Calculated properties

Formula & Symmetry & System & Method & Result & experimental value \\
\hline
CaCu5-type LaCo$_{5}$ & - & ε$_{biax}$ = -1% in the (0001) plane & vdW-DF2 & density of states within about 0.2 eV of the Fermi energy 1.599 states/eV per atom; degree of spin polarisation around E$_{F}$ -81.35 %; highest spin magnetic moment among all atomic sites 1.431 μB & unstrained LaCo5 (P6/mmm): ordered moment 1.6 μB (for Co, 293 K, time-of-flight neutron powder diffraction) \\
Mg$_{3}$Al$_{2}$N$_{4}$ & C2/c & ε$_{biax}$ = -2.25% in the (010) plane & PBEsol & volume 11 Å3/atom & - \\